Computed values

Compound, Space group, Case, Functional, Remark, Result, measured
strontium chromate(VI), "P2_1/c, #14", -, r²SCAN, -, rms displacement of O along the a axis at 298 K 0.121 angstrom; root-mean-square displacement of oxygen atoms along b at 298 K 0.122 angstrom; u_rms of O along c at 298 K 0.120 angstrom, -
Magnéli phase V5O9, "P-1, #2", -, r2SCAN+U, -, magnetic moment per atom 0.50 μ_B/atom, -
GaSe2, P1, -, r2SCAN+SOC, "The undoped crystal's own electrons and holes change the coefficient by 10 μV/K or more up to 10¹⁸ per cm³ at 900 K, and the second set's often at heavier doping and lower temperature too. Those values hang on the gap, and on giving electrons and holes the same relaxation time. r2SCAN usually makes a gap too narrow. HSE06 gives these bands a gap of 1.57 eV", 600 K intrinsic carrier concentration 4.9e+15 per cm³; 900 K intrinsic carrier concentration 3e+17 per cm³, -
Ca3Al2As4, "C2/c, #15", holes in the valence band, HSE06+SOC, -, S at carrier concentration 1e+18 cm⁻³ and T = 600 K 462 μV/K; S at carrier concentration 1e+19 cm⁻³ and T = 600 K 269 μV/K; S at carrier concentration 1e+20 cm⁻³ and T = 600 K 110 μV/K, -
ZnCo2Se4, "Fd-3m, #227", holes in the valence band, r2SCAN+SOC, "The undoped crystal's own electrons and holes change the coefficient by 10 μV/K or more up to 10¹⁸ per cm³ at 300 K, up to 10²⁰ at 600 K and up to 10²⁰ at 900 K, and the second set's often at heavier doping and lower temperature too. Those values, of which some even have their sign reversed, hang on the gap, and on giving electrons and holes the same relaxation time. r2SCAN usually makes a gap too narrow. HSE06 gives these bands a gap of 0.91 eV", S at carrier concentration 1e+18 cm⁻³ and T = 300 K 541 μV/K; S at carrier concentration 1e+19 cm⁻³ and T = 300 K 407 μV/K; S at carrier concentration 1e+20 cm⁻³ and T = 300 K 213 μV/K; S at carrier concentration 1e+21 cm⁻³ and T = 300 K 56 μV/K, -
PbTi3O7, "P2_1/m, #11", -, HSE06, -, electronic dielectric constant 5.40; real part of the refractive index 2.32; birefringence δ 0.078; reflectivity below the band gap 0.159; electronic polarizability 19.0 Å³ per formula unit, -
Mg2Ga2Se2S3, P-3m1, holes, r2SCAN+SOC, -, S at carrier concentration 1e+18 cm⁻³ and T = 900 K 751 μV/K; S at carrier concentration 1e+19 cm⁻³ and T = 900 K 552 μV/K; S at carrier concentration 1e+20 cm⁻³ and T = 900 K 354 μV/K; S at carrier concentration 1e+21 cm⁻³ and T = 900 K 162 μV/K, -
AgGa5Se4S4, "P-42m, #111", -, r²SCAN, -, average energy of the polar longitudinal-optic modes 31 meV, -
SrBi3, Pm-3m, -, r2SCAN+rVV10, -, calculated band-gap energy 0.00 eV, "band gap 0 eV (a metal, no gap)"
CaLaCrMoO6, "Pc, #7", -, r2SCAN+U and HSE06, signs depend on the cell's orientation, piezo coefficient d11 1.7 pC/N; piezo coefficient d12 -1.4 pC/N; piezo coefficient d13 -0.7 pC/N; piezo coefficient d15 0.3 pC/N; piezo coefficient d24 -0.4 pC/N; piezo coefficient d26 -0.9 pC/N, -
Ca6Ni5O15, "P2_1, #4", T/K = 600, r2SCAN+U, -, median speed of heat-carrying phonons along the highest-κ direction 3.2 km/s; median lifetime of phonons carrying heat along the best-conducting direction 1.7 ps, -
Ruddlesden–Popper Sr3Ti2O7, -, -, r²SCAN, -, (s11 + s12) at T = 0 K 3.31 1/TPa; elastic compliance S13 at 0 K -1.12 1/TPa; elastic compliance S33 at 0 K 4.56 1/TPa, -
Ca2Pt3O8, C2/m, -, r²SCAN, -, rms displacement of Ca along the a axis at 298 K 0.081 angstrom; root-mean-square displacement of calcium atoms along b at 298 K 0.078 angstrom; u_rms of Ca along c at 298 K 0.082 angstrom; rms displacement of Pt along the a axis at 298 K 0.070 angstrom; root-mean-square displacement of platinum atoms along b at 298 K 0.056 angstrom; u_rms of Pt along c at 298 K 0.058 angstrom, -
SrCaZnAsP, "Cmc2_1, #36", -, r²SCAN, -, one-dimensional r.m.s. amplitude of vibration of strontium atoms at 0 K 0.046 angstrom; one-dimensional r.m.s. amplitude of vibration of calcium atoms at 0 K 0.050 angstrom; one-dimensional r.m.s. amplitude of vibration of zinc atoms at 0 K 0.048 angstrom; one-dimensional r.m.s. amplitude of vibration of arsenic atoms at 0 K 0.043 angstrom; one-dimensional r.m.s. amplitude of vibration of phosphorus atoms at 0 K 0.051 angstrom, -
YBiO2S, P3m1, -, r²SCAN, signs depend on the cell's orientation, frequency-doubling coefficient d31 17.6 pm/V; frequency-doubling coefficient d22 17.0 pm/V; frequency-doubling coefficient d33 -1.91 pm/V, -
cubic perovskite cesium calcium tribromide, -, -, r2SCAN and r2SCAN+rVV10, -, electronic dielectric constant 2.91; ionic part of the relative permittivity 6.31; real part of the refractive index 1.71; birefringence δ 0.000; reflectivity below the band gap 0.068; electronic polarizability 16.8 Å³ per formula unit, -
InSnSbSe, "R3m, #160", holes in the valence band, r2SCAN+SOC, "The undoped crystal's own electrons and holes change the coefficient by 10 μV/K or more up to 10²⁰ per cm³ at 300 K, up to 10²⁰ at 600 K and up to 10²¹ at 900 K, and the second set's often at heavier doping and lower temperature too. Those values hang on the overlap, and on giving electrons and holes the same relaxation time. r2SCAN can close a real gap. HSE06 gives these bands no gap", S at carrier concentration 1e+18 cm⁻³ and T = 600 K 27 μV/K; S at carrier concentration 1e+19 cm⁻³ and T = 600 K 29 μV/K; S at carrier concentration 1e+20 cm⁻³ and T = 600 K 46 μV/K; S at carrier concentration 1e+21 cm⁻³ and T = 600 K 41 μV/K, -
Ag2MgP2S6, C2/c, -, r²SCAN, -, frequency of the strongest IR mode 554 cm⁻¹; IR intensity of the most intense mode 844 km/mol; total infrared absorption intensity 3078 km/mol; highest polar longitudinal optical phonon frequency 582 cm⁻¹, -
cesium silicofluoride, "Fm-3m, #225", -, r²SCAN, -, electronic dielectric constant 1.97; ionic part of the relative permittivity 2.91; real part of the refractive index 1.40; birefringence δ 0.000; reflectivity below the band gap 0.028; electronic polarizability 10.2 Å³ per formula unit, "refractive index 1.391 (cubic, at 589 nm)"
Cu3TaTe3Se, R3m, -, HSE06+SOC, -, thermopower of the undoped material at 900 K assuming DOS-proportional scattering 854 μV/K, -
CsCu2Cl3, "Cmcm, #63", electron carriers, HSE06+SOC, -, highest power factor normalised by the relaxation time at 300 K 2.6 ×10¹⁰ W/(m K² s); highest power factor normalised by the relaxation time at 600 K 7.1 ×10¹⁰ W/(m K² s); highest power factor normalised by the relaxation time at 900 K 12 ×10¹⁰ W/(m K² s), -
Fe2BP3O12, "P6_3/m, #176", T/K = 300, r2SCAN+U, -, phonon frequency below which 50% of the heat is carried 63 cm⁻¹; phonon frequency below which 90% of the heat is carried 137 cm⁻¹, -
NdPdBi, F-43m, -, r2SCAN+rVV10, without LO-TO splitting, highest-frequency Γ mode without LO–TO splitting 141 cm⁻¹, -
zinc phosphinate, "Pmma, #51", -, r2SCAN+rVV10, -, E_above_hull 47 meV atom⁻¹; cohesive energy (E_coh) 3.91 eV per atom; volumetric mass density 2.63 g cm⁻³, -
HoPtAs, "P6_3/mmc, #194", -, r²SCAN, -, plasma frequency 3.1 eV; Fermi-surface rms of the electron group velocity 0.59 ×10⁶ m/s; logarithmic average phonon frequency ω_log 8.6 meV; ħω̄_2 12 meV; Eliashberg function moment 2∫ω α²F(ω) dω 48 meV²; phonon energy ħω where cumulative λ(ω) reaches λ/2 9.4 meV, -
Sr2WN3, "P-1, #2", -, r2SCAN+SOC, "The undoped crystal's own electrons and holes change the coefficient by 10 μV/K or more up to 10¹⁹ per cm³ at 900 K, and the second set's often at heavier doping and lower temperature too. Those values, of which some even have their sign reversed, hang on the gap, and on giving electrons and holes the same relaxation time. r2SCAN usually makes a gap too narrow. HSE06 gives these bands a gap of 1.71 eV", intrinsic S at 600 K -837 μV/K; intrinsic S at 900 K -615 μV/K, -
romarchite (tin(II) oxide), -, electron carriers, r2SCAN+SOC, "The undoped crystal's own electrons and holes change the coefficient by 10 μV/K or more up to 10¹⁹ per cm³ at 300 K, up to 10¹⁹ at 600 K and up to 10²⁰ at 900 K, and the second set's often at heavier doping and lower temperature too. Those values hang on the gap, and on giving electrons and holes the same relaxation time. r2SCAN usually makes a gap too narrow. HSE06 gives these bands a gap of 0.27 eV", highest power factor normalised by the relaxation time at 300 K 4.7 ×10¹⁰ W/(m K² s); highest power factor normalised by the relaxation time at 600 K 13 ×10¹⁰ W/(m K² s); highest power factor normalised by the relaxation time at 900 K 22 ×10¹⁰ W/(m K² s), -
BiGeTe3, P-31m, holes, r2SCAN+SOC, "The undoped crystal's own electrons and holes change the coefficient by 10 μV/K or more up to 10¹⁸ per cm³ at 300 K, up to 10¹⁹ at 600 K and up to 10²⁰ at 900 K, and the second set's often at heavier doping and lower temperature too. Those values, of which some even have their sign reversed, hang on the gap, and on giving electrons and holes the same relaxation time. r2SCAN usually makes a gap too narrow. HSE06 gives these bands a gap of 0.08 eV", S at carrier concentration 1e+18 cm⁻³ and T = 900 K -45 μV/K; S at carrier concentration 1e+19 cm⁻³ and T = 900 K 30 μV/K; S at carrier concentration 1e+20 cm⁻³ and T = 900 K 215 μV/K; S at carrier concentration 1e+21 cm⁻³ and T = 900 K 95 μV/K, -
gamma-manganous sulfide, "P6_3mc, #186", T/K = 300, r²SCAN, -, 3rd-order/2nd-order force ratio in percent for thermal displacements with classical statistics 23; percentage of the inverse lifetime of heat-carrying phonons due to four-phonon collisions 31; percentage of lattice thermal conductivity from wave-like tunnelling 0.00, -
AgAsO2, "C2, #5", -, r²SCAN, signs depend on the cell's orientation, piezo coefficient d14 -8.9 pC/N; piezo coefficient d16 -7.5 pC/N; piezo coefficient d21 5.1 pC/N; piezo coefficient d22 -12.4 pC/N; piezo coefficient d23 0.7 pC/N; piezo coefficient d25 -5.0 pC/N, -
CaNiP2O7, P-1, -, r2SCAN+U, -, shortest P–O bond length 1.50 angstrom; shortest Ni–O bond length 2.07 angstrom; shortest Ca–O bond length 2.28 angstrom, -
SrMg2Bi2, "P-3m1, #164", T/K = 600, r2SCAN+rVV10, -, 3rd-order/2nd-order force ratio in percent for thermal displacements with classical statistics 29; percentage of the inverse lifetime of heat-carrying phonons due to four-phonon collisions 19; percentage of lattice thermal conductivity from wave-like tunnelling 3, -